DFT results

Within DFT-PBEsol, ordered Ga$_{0.75}$Al$_{0.25}$N (P$\bar{4}$3m) (+1.6% equibiaxial strain in (001)) is found to have a volume of 11.3 Å³ per atom. Within DFT-r2SCAN, TaNbSe$_5$ (Pmm2) is found to have a volume of 33.5 Å³ per atom. Within DFT-PBE, Mo$_2$Ru$_3$Co (Cm) is found to have a volume of 13.9 Å³ per atom. Lu$_2$O$_2$S (P$\bar{3}$m1) was studied in PBE+D3(BJ), where its volume equals 15.4 Å³ per atom. TaWS2Se2 (P3m1) (at 1.5 GPa) was studied in PBE+D3(BJ), where its volume equals 18.8 Å³ per atom. SnOS (P2$_1$3) was studied in SCAN, where its volume equals 15.6 Å³ per atom. AgYO$_2$ (R$\bar{3}$m) was studied in DFT-PBE, where its volume equals 14.6 Å³ per atom. Within Tersoff (force field), SiO$_2$ (Cc) (-4.5% uniaxial strain parallel to [100]) is found to have a volume of 15.6 Å³ per atom. Experimentally, unstrained SiO2 (Cc) has a volume of 14.74 Å³/atom (diffraction). Within PET-OMAD-S+D3(BJ) (machine-learned potential), InGa$_3$Al$_2$N$_6$ (Cm) (-1% uniaxial strain parallel to [010]) is found to have a volume of 11.4 Å³ per atom. zinc-blende GaP (F-43m) was studied in DFT-PBEsol, where its volume equals 20.1 Å³ per atom. When it is measured, the volume is 20.24 Å³/atom (diffraction). Within DFT-PBE, Sr$_2$OCl$_2$ (Cmmm) is found to have a volume of 24.6 Å³ per atom. Within MACE-MPA-0 (machine-learned potential), ScNi$_6$C$_2$Te$_2$ (Pm) (-1.2% equibiaxial strain in (100)) is found to have a volume of 14.4 Å³ per atom. Within DFT-PBEsol, WSe$_3$ (Pm$\bar{3}$m) is found to have a volume of 29.2 Å³ per atom. TlGeI$_3$ (R3m) was studied in CHGNet 0.3.0 (machine-learned potential), where its volume equals 56.8 Å³ per atom. ordered MgS$_{0.5}$Se$_{0.5}$ (P3m1) was studied in CHGNet 0.3.0+D3(BJ) (machine-learned potential), where its volume equals 24.0 Å³ per atom. ordered InTe$_{0.5}$Se$_{0.5}$ (R3m) was studied in PBE+D3(BJ), where its volume equals 32.2 Å³ per atom.